Calculated properties

Al2SiGeP2 (Cm)
functional: r2SCAN meta-GGA
lattice parameter a: 6.728 Å
lattice parameter b: 3.889 Å
unit-cell parameter c: 9.890 Å
crystal density: 2.855 g cm⁻³
⟨dNN⟩: 2.372 Å
average distance between Si and its 4 nearest neighbours: 2.411 Å

Cu2HgGeTe2SSe (No. 8), -1.2% axial strain in the [001] direction
functional: r2SCAN meta-GGA
lattice parameter a: 8.387 Å
lattice parameter b: 8.466 Å
unit-cell parameter c: 6.947 Å
crystal density: 6.389 g cm⁻³
⟨dNN⟩: 2.424 Å
shortest Ge–X distance (X in the first shell): 2.285 Å

LiCN (No. 62)
functional: HSE06 hybrid DFT
lattice parameter a: 8.600 Å
lattice parameter b: 3.687 Å
crystal density: 1.019 g cm⁻³
⟨dNN⟩: 1.461 Å
observed: a = 8.73, b = 3.73, c = 6.52 Å (diffraction, on the paper's own axes), density 1.0755 g/cm³ (orthorhombic)

TaRu3Al2 (No. 123)
functional: r2SCAN meta-GGA
lattice parameter a: 3.071 Å
unit-cell parameter c: 9.016 Å
crystal density: 10.51 g cm⁻³
⟨dNN⟩: 2.625 Å
average distance between Al and its 14 nearest neighbours: 2.803 Å

InAl5PAs5 (Pmm2), at 4 GPa
functional: r2SCAN meta-GGA
lattice parameter a: 3.971 Å
lattice parameter b: 3.980 Å
unit-cell parameter c: 16.86 Å
crystal density: 4.084 g cm⁻³
⟨dNN⟩: 2.416 Å
shortest P–X distance (X in the first shell): 2.354 Å

tetragonal perovskite SrHfO3, -1.5% (110) biaxial strain
functional: r2SCAN meta-GGA
lattice parameter a: 5.724 Å
unit-cell parameter c: 8.170 Å
crystal density: 7.797 g cm⁻³
⟨dNN⟩: 2.161 Å
shortest O–X distance (X in the first shell): 2.042 Å
longest center-to-vertex distance in the O coordination polyhedron: 2.092 Å
observed: unstrained SrHfO3 (perovskite): density 7.74 g/cm³ (from unit-cell volume)

ordered Si0.5Sn0.5 (No. 186), -1% (0001) biaxial strain
functional: HSE06 hybrid DFT
lattice parameter a: 4.203 Å
unit-cell parameter c: 27.89 Å
crystal density: 4.570 g cm⁻³
⟨dNN⟩: 2.583 Å
shortest Sn–X distance (X in the first shell): 2.583 Å
longest center-to-vertex distance in the Sn coordination polyhedron: 2.611 Å

hcp In
functional: r2SCAN meta-GGA
lattice parameter a: 3.406 Å
unit-cell parameter c: 5.283 Å
crystal density: 7.185 g cm⁻³
⟨dNN⟩: 3.293 Å
observed: In (tetragonal, I4/mmm): density 7.286 g/cm³ (calculated from X-ray cell)

Ag2SiS3 (Cc), at 6 GPa
functional: DFT (PBEsol)
lattice parameter a: 6.198 Å
lattice parameter b: 11.93 Å
unit-cell parameter c: 6.244 Å
crystal density: 5.013 g cm⁻³
⟨dNN⟩: 2.196 Å
shortest S–X distance (X in the first shell): 2.059 Å
observed: Ag2SiS3 (monoclinic, P21/c) at ambient pressure: density 4.3988 g/cm³ (calculated from X-ray cell)

AuAsO2 (P21/m), -1.6% biaxial strain in the (001) plane
functional: DFT (PBEsol)
lattice parameter a: 6.020 Å
lattice parameter b: 3.012 Å
unit-cell parameter c: 6.701 Å
crystal density: 8.831 g cm⁻³
⟨dNN⟩: 1.913 Å
shortest Au–X distance (X in the first shell): 2.042 Å

YPd2Al (No. 194)
functional: r2SCAN meta-GGA
lattice parameter a: 4.348 Å
unit-cell parameter c: 9.142 Å
crystal density: 7.293 g cm⁻³
⟨dNN⟩: 2.698 Å
shortest Al–X distance (X in the first shell): 2.609 Å
longest center-to-vertex distance in the Al coordination polyhedron: 2.609 Å
observed: a = 4.339, c = 9.105 Å (single crystal, single-crystal X-ray diffraction)

InAu2Sb (P1)
functional: r2SCAN meta-GGA
lattice parameter a: 3.905 Å
lattice parameter b: 4.149 Å
unit-cell parameter c: 5.607 Å
crystal density: 11.86 g cm⁻³
⟨dNN⟩: 2.814 Å
average distance between Sb and its 6 nearest neighbours: 2.878 Å